Simulation summary

r2SCAN predicts that RhPd (P-6m2) (on the lattice of PtPd) has a total magnetic moment per atom of 0.90 μ_B/atom.

r2SCAN predicts that rhombohedral Cd3Hg2Zn2Te7 (R3m) has a m_h* (harmonic average over directions) of 0.143 m₀.

HSE06 gives Mg2Cd3S4Se (R3m) (+1.5% biaxial strain in the (10-10) plane) a calculated bandgap of 1.96 eV.

PBEsol+U gives Li4TiSnN4 (C2/m) a calculated bandgap of 1.70 eV.

SevenNet-l3i5 (machine-learned potential) gives cubic CsO4I (F-43m) a cell volume per atom of 29.0 Å³ per atom. In the lab, CsO4I (Pnma) shows a volume of 21.20 Å³/atom (diffraction).

r²SCANh gives tetragonal HfZr2PbO8 (I-42m) (under 2.5 GPa pressure) a calculated lowest direct band-gap energy E_dir of 3.506 eV.

AM05+SOC predicts that trigonal Ti2S3Te (P3m1) has a calculated bandgap of 0.00 eV.

LDA predicts that monoclinic GaScIn2N4 (Cm) ((100)-plane biaxial strain: +2%) has a calculated lowest direct band-gap energy E_dir of 1.283 eV.

LDA predicts that monoclinic BClBrI (P21/m) (under 3 GPa pressure) has a wavenumber of the lowest-lying optical phonon at the Brillouin zone centre (negative if imaginary) of 42.14 cm^-1.

DSH predicts that monoclinic AgBi3O6 (P2/m) (using the CuBi3O6 cell parameters) has a calculated bandgap of 2.13 eV.

SevenNet-0+D3(BJ) (machine-learned potential) predicts that monoclinic Hf2TiS4Se2 (Cm) has a wavenumber of the lowest-lying optical phonon at the Brillouin zone centre (negative if imaginary) of 55.93 cm^-1.

PET-OMat-S (machine-learned potential) gives tetragonal Cu4MnSe4 (I-42m) (under 4 GPa pressure) a cell volume per atom of 18.7 Å³ per atom.

MACE-MPA-0 (machine-learned potential) predicts that tetragonal LuScTi4Co6 (I4/mmm) has a bulk modulus B of 136 GPa.

SG4 gives orthorhombic Ca3TaN3 (Cmcm) an average electron effective mass of 0.70 m₀.

HSE06 predicts that cubic Ba2RhTaO6 (Fm-3m) has a calculated bandgap of 2.77 eV.

r²SCAN+D3(BJ)-ATM gives cubic C (Fd-3m) (applied [001]–[110] shear of +1.12%) a calculated bandgap of 4.34 eV. As measured, unstrained C (diamond, Fd-3m) has a band gap of 5.5 eV.

PBEsol predicts that Mg4Zn2S3Se3 (P3m1) (on the lattice of Cd4Zn2S3Se3) has a mean nearest-neighbor separation of 2.483 angstrom and an average distance from the Mg site to its 4 nearest neighbors of 2.538 angstrom.

HSE06 predicts that NbVMo4 (Cmmm) has a wavenumber of the lowest-lying optical phonon at the Brillouin zone centre (negative if imaginary) of 194.0 cm^-1.

HSE06+D3 predicts that trigonal Mg2Al2Se3Te2 (P-3m1) has a wavenumber of the lowest-lying optical phonon at the Brillouin zone centre (negative if imaginary) of 28.40 cm^-1.

BEEF-vdW predicts that orthorhombic AlSn3Cu2 (Fmm2) (-3.6% uniaxial deformation along [010], cell otherwise fixed) has a calculated bandgap of 0.00 eV.

PBEsol gives trigonal Sc2GaAl3P6 (P31m) a C33 of 103.0 GPa, a C44 of 19.70 GPa, a largest normal-mode wavenumber at the simulation cell's Brillouin-zone center of 397.2 cm^-1, a Hill-averaged Poisson ratio of 0.372, a longitudinal sound speed in the polycrystalline material of 6.289 km s⁻¹ and a polycrystalline shear wave velocity of 2.837 km s⁻¹.

LDA gives Ti2CoRuPt2Al2 (C222) (remark: doubtful: it includes the strain energy of another functional's geometry) a formation enthalpy of -0.81 eV atom⁻¹.

r2SCAN predicts that tetragonal TiNbO4 (I-4m2) (-2% uniaxial strain parallel to [001]) has a cell volume per atom of 12.3 Å³ per atom.

rSCAN predicts that LiNbO3-type MgSnO3 has a formation enthalpy of -2.41 eV atom⁻¹.

optPBE-vdW predicts that HgAl2SeTe3 (P1) has a cell volume per atom of 32.2 Å³ per atom.

PET-OMat-S (machine-learned potential) predicts that rhombohedral Ti2Pt2SnSi (R3m) (remark: without LO-TO splitting) has a highest-frequency Γ mode without LO–TO splitting of 327 cm^-1.

r2SCAN gives rhombohedral HgGeF6 (R-3) a wavenumber of the lowest-lying optical phonon at the Brillouin zone centre (negative if imaginary) of 100.5 cm^-1, a relative permittivity ε_r (electronic contribution, averaged over directions) of 2.482 and a long-wavelength refractive index n_∞ averaged over polarisation directions of 1.575.

r2SCAN gives KScC2O6 (R-3) (remark: without LO-TO splitting) a highest-frequency Γ mode without LO–TO splitting of 1427 cm^-1.

DD-r²SCANH gives wurtzite CdS (P63mc) (at 3 GPa) a calculated lowest direct band-gap energy E_dir of 2.689 eV. When CdS (P63mc) at ambient pressure is measured, the band gap is 2.4 eV (295 K).

LDA gives CaPtPb2O6 (Cmmm) (remark: without LO-TO splitting) a highest-frequency Γ mode without LO–TO splitting of 628 cm^-1.

PBEsol gives Sr2YLuAg2Se6 (Cm) a cell volume per atom of 24.8 Å³ per atom.

r2SCAN predicts that tetragonal Ir2PtNi (I-4m2) has a cell volume per atom of 13.6 Å³ per atom.